PET-OMAD-S (machine-learned potential) run on O5V2, 2D sheet, +1.5% uniaxial strain along the shortest lattice vector finished: strain energy = 1.308 meV/atom, in-plane uniaxial stress (+ tensile, − compressive) = 1.019 N/m
WC run on Tl3AsSe3 (space group R3m), +1% biaxial strain in the (10-10) plane finished: V/N = 28.7 A^3/atom; vs experiment: unstrained Tl3AsSe3 (R3m): volume 28.50 Å³/atom (diffraction)
PBE run on hexagonal C2SiTi (space group No. 186), (0001) plane strained biaxially by +2% finished: strain energy = 9.503 meV/atom, ⟨σ_∥⟩ (tension positive) = 6.282 GPa
r2SCAN run on orthorhombic CoHS2 (space group No. 63) finished: electronic DOS in a window of about ±0.2 eV centered on the Fermi energy = 0.182 states/eV per atom
PBE0 run on monoclinic HfNa2O4Zn (space group No. 12), sheared by +1.2% between the [010] and [100] axes finished: calculated minimum direct band gap = 5.801 eV
PET-OMAD-S (machine-learned potential) run on rhombohedral B5N2P3 (space group No. 160) finished: c44 = 159.9 GPa, isotropic Poisson ratio (VRH) = 0.200, empirically predicted hardness H_V = 22.90 GPa, longitudinal wave speed c_L in a polycrystal = 11.37 km s⁻¹, transverse wave speed c_T in a polycrystalline solid = 6.965 km s⁻¹, Debye temperature (elastic) = 1089 K
PBEsol run on L12 CuPt3, sheared by +1.2% between the [110] and [001] axes finished: electronic DOS in a window of about ±0.2 eV centered on the Fermi energy = 0.804 states/eV per atom, strain energy = 0.804 meV/atom, tangential stress = 1.491 GPa
LDA+U run on Cr2F5 (space group C2/c), -2.25% uniaxial strain along [010] finished: magnetic moment per atom = 1.00 μ_B/atom
AM05 run on tetragonal Fe5Ni2Pt3 (space group No. 123) finished: calculated band gap = 0.00 eV
PBE run on orthorhombic AgCuO4 (space group No. 74), +2% [010] uniaxial strain finished: unit cell dimension a = 5.572 Å, lattice parameter b = 6.288 Å, c-axis length = 9.315 Å, ρ_calc = 4.790 g/cm³, mean nearest-neighbour distance = 1.960 Å, minimum distance from O to its nearest neighbors = 1.886 Å
PET-OMat-S (machine-learned potential) run on NiCu4Al5 (space group C2/m) finished: V/N = 13.7 A^3/atom
PBE run on cinnabar-type HgTe finished: shear modulus (VRH average) = 8.61 GPa, E_Hill = 21.77 GPa, c11 = 25.43 GPa, c12 = 4.91 GPa, c13 = 11.55 GPa; vs experiment: HgTe (F-43m): shear modulus 14.7 GPa, Young's modulus 39.4 GPa (290 K, Hill average from single-crystal stiffnesses)
PBE run on hexagonal CoN2Ta (space group No. 187) finished: ρ_calc = 10.86 g/cm³, mean nearest-neighbour distance = 2.169 Å, unit cell dimension a = 2.953 Å, c-axis length = 5.424 Å, average Co-site bond length (6 nearest neighbors) = 2.198 Å
RPBE run on Heusler Ag2LiSn finished: V/N = 19.1 A^3/atom; vs experiment: volume 17.90 Å³/atom (293 K, diffraction)
BLYP run on BiScAl2O6 (space group I-42m), at 16 GPa finished: conduction-band effective mass = 0.32 m_0
PBEsol run on rhombohedral Al3CoCu3 (space group No. 160), (0001) plane strained biaxially by +2.4% finished: magnetic moment per atom = 0.08 μ_B/atom
optB88-vdW run on Zr3Hf3N8 (space group Imm2) finished: calculated band gap = 0.77 eV
PBE run on tetragonal ordered HfSn0.25Ge0.25Si0.5O4 (space group No. 115), +1.5% (001) biaxial strain, out-of-plane dimension fixed finished: strain energy = 6.370 meV/atom, ⟨σ_∥⟩ (tension positive) = 5.929 GPa
SevenNet-l3i5 (machine-learned potential) run on trigonal CNbTa (space group No. 156), (11-20) plane strained biaxially by +1.5% finished: V/N = 14.4 A^3/atom
MACE-MPA-0+D3(BJ) (machine-learned potential) run on Al8Te2Se3S3 (space group P3m1) finished: bulk modulus B = 26 GPa
PBEsol run on cubic RuW7 (space group No. 229), +0.8% [111] uniaxial strain finished: calculated band gap = 0.00 eV
PBEsol run on rhombohedral C2NbTiW (space group No. 160), constrained to the TiWMoC2 lattice finished: calculated band gap = 0.00 eV
PBEsol run on TaV4N5 (space group P-6m2) (remark: doubtful) finished: electronic DOS in a window of about ±0.2 eV centered on the Fermi energy = 0.142 states/eV per atom
PBEsol run on S2Se2SnTa, 2D sheet finished: electronic DOS in a window of about ±0.2 eV centered on the Fermi energy = 0.369 states/eV per atom